First-principles data

| Crystal | Symmetry | System | Functional | Remark | Result | observed |
|---|---|---|---|---|---|---|
| RuNiSi4 | R-3m | - | DFT-PBEsol | - | formation energy -0.41 eV/atom | - |
| VMoN2 | P-3m1 | biaxially strained by +1.2% in the (0001) plane | DFT-PBEsol | - | density of states within about 0.2 eV of the Fermi level 0.477 states/eV per atom; mean Fermi velocity 4.825 10⁵ m/s; energy relative to the unstrained cell 5.767 meV/atom; mean in-plane stress, positive in tension 8.440 GPa | - |
| GaSb | Pa-3 | - | PBE+D3(BJ) | - | density of states within about 0.4 eV of the Fermi level 0.174 states/eV per atom | - |
| IrCuAl6 | P-6m2 | pressurized to 7.5 GPa | DFT-r2SCAN | - | volume 14.4 Å³/atom | - |
| Cd2Ge | Fm-3m | - | DFT (LDA) | - | lowest optical phonon at the zone centre (negative if imaginary) 99.67 cm⁻¹ | - |
| rhombohedral Sb | R-3m | +1% uniaxial strain along [11-20] | PET-MAD-S 1.6 (machine-learned potential) | - | lowest optical phonon at the zone centre (negative if imaginary) 117.5 cm⁻¹ | - |
| Al2AsSb | P-4m2 | - | DFT-PBEsol | - | lowest optical phonon at the zone centre (negative if imaginary) 73.59 cm⁻¹ | - |
| Ti2CO2 | I-4m2 | in the unit cell of Ge2CO2 | PBE+D3(BJ) | - | calculated band gap 1.02 eV | - |
| KCr3O8 | C2/m | - | DFT-PBEsol | doubtful: the gap is so narrow that the bands may be inverted | electron effective mass 1.06 m_e | - |
| Pb3HgSe4 | R-3m | - | GFN1-xTB (tight binding) | doubtful: the cell is unstable against strain in DFT | elastic constant C44 72.96 GPa; Poisson's ratio (Hill average) 0.300; longitudinal speed of sound in a polycrystal 3.888 km/s; transverse speed of sound in a polycrystal 2.080 km/s; elastic Debye temperature 235.9 K | - |
| alpha-NaAlO2 | - | (0001) biaxial strain, ε∥ = +2.4%, ε⊥ = 0 | HSE06@PBE | - | calculated band gap 5.93 eV | - |
| Pb3Zr2TiO9 | Amm2 | pressurized to 4 GPa | DFT-PBE | - | hole mass (harmonic mean over directions) 0.555 m_e | - |
| Pt6ZnAl | P4/mmm | in the unit cell of Pt6ZnSn | DFT-PBE | - | mean distance to the nearest neighbour 2.807 Å; mean distance from the Al site to its 12 nearest neighbours 2.815 Å | - |
| Fe3NiAs4 | Pm | in the unit cell of Fe3NiP4 | DFT-PBEsol | - | density of states within about 0.2 eV of the Fermi level 0.371 states/eV per atom | - |
| SnC5 | P3m1 | - | DFT-r2SCAN | - | density of states within about 0.2 eV of the Fermi level 0.144 states/eV per atom | - |
| Rb2Bi2Fe2O7 | P-3m1 | - | DFT-r2SCAN | - | largest spin moment on one atom 3.940 μB | - |
| HfNb5CN5 | P3m1 | - | DFT-PBE | - | density of states within about 0.4 eV of the Fermi level 0.394 states/eV per atom | - |
| Rb2AuInBr6 | Fm-3m | - | DFT-HSE06 | - | calculated band gap 0.00 eV | - |
| BiSbS2 | P3m1 | - | LAK | doubtful: it includes the strain energy of another functional's geometry | formation energy -0.18 eV/atom | - |
| Co4HfAl3 | Im-3m | - | PW91 | - | calculated band gap 0.00 eV | - |
| CaFeSi2O6 | C2/c | -2.25% uniaxial strain along [001] | DFT-r2SCAN | - | lattice constant a 9.881 Å; lattice constant b 9.043 Å; lattice constant c 5.086 Å; density 3.720 g/cm³; mean distance to the nearest neighbour 1.733 Å; shortest distance from Si to its first shell of neighbours 1.591 Å | CaFeSi2O6 (C2/c): a = 9.843, b = 9.007, c = 5.24 Å (1.4 K, powder neutron diffraction, on the paper's own axes); unstrained CaFeSi2O6 (hedenbergite, C2/c): density 3.657 g/cm³ (single crystal, 298 K) |
| HfZrTi2N4 | Pmmm | biaxially strained by -2.4% in the (100) plane | DFT-PBEsol | - | density of states within about 0.2 eV of the Fermi level 0.385 states/eV per atom; energy relative to the unstrained cell 23.89 meV/atom; mean in-plane stress, positive in tension -15.44 GPa | - |
| rock-salt ZnO | - | - | DFT-PBE | - | volume 10.1 Å³/atom | ZnO (P63mc): volume 11.90 Å³/atom (298 K, diffraction) |
| TiFeCoPt | P4mm | uniaxial strain ε = +1% along [110] | DFT-PBE | - | mean transverse strain -0.237 % | - |